First-principles data

SevenNet-l3i5 (machine-learned potential) predicts that monoclinic zirconium hafnium oxide ZrHf3O8 in Cm has an incompressibility of 164 GPa.
SevenNet-0 (machine-learned potential) gives hexagonal Pt-Ni-Cu compound Pt2NiCu in P-6m2 an incompressibility of 238 GPa.
Measurements on Co (Fm-3m) find a bulk modulus of 187 GPa (fcc). PBEsol predicts that cubic cobalt (Co) in Fm-3m has an incompressibility of 249 GPa.
PET-OMat-S (machine-learned potential) predicts that tetragonal La-Mn-Au compound LaMnAu2 in P4/mmm has an incompressibility of 77 GPa.
In the lab, Au (Fm-3m) shows a bulk modulus of 173 GPa. WC gives face-centered cubic gold an incompressibility of 174 GPa.
PET-OMat-S (machine-learned potential) gives hexagonal Ir-Ni compound Ir11Ni in P-6m2 an incompressibility of 323 GPa.
PBEsol gives tetragonal Ga4P2AsSb in P-42m an incompressibility of 71 GPa.
In the lab, Sn (I4/mmm) shows a bulk modulus of 56.65 GPa (body-centered tetragonal, high-pressure phase, extrapolated to zero pressure, diamond anvil XRD). PBE gives body-centered tetragonal tin in I4/mmm an incompressibility of 47 GPa.
PET-OMat-S (machine-learned potential) predicts that orthorhombic Ta-Nb-Ti-Al compound TaNbTi2Al12 in Pmmm has an incompressibility of 113 GPa.
When Ga2S3 (Cc) is measured, the bulk modulus is 47 GPa (powder, high-pressure X-ray diffraction). PET-OMat-S+D3(BJ) (machine-learned potential) predicts that trigonal gallium(III) sulfide (Ga2S3) in P-3m1 has an incompressibility of 54 GPa.
In the lab, Se (P3121) shows a bulk modulus of 9.1 GPa (hexagonal, 298 K). PBE predicts that trigonal Se in P3121 has an incompressibility of 11 GPa.
PBEsol gives SnGeSeTe in Pmm2 an incompressibility of 43 GPa.
In the lab, CuGaO2 (delafossite, R-3m) shows a bulk modulus of 202 GPa (powder). r2SCAN gives 2H delafossite copper gallium oxide an incompressibility of 175 GPa.
SevenNet-l3i5 (machine-learned potential) predicts that cubic aluminum nickel nitride Al3NiN in Pm-3m has an incompressibility of 235 GPa.
WC gives Ruddlesden-Popper strontium orthotitanate an incompressibility of 140 GPa.
PET-OMAD-S (machine-learned potential) predicts that tetragonal HgMg2SeTe2 in I-4m2 has an incompressibility of 39 GPa.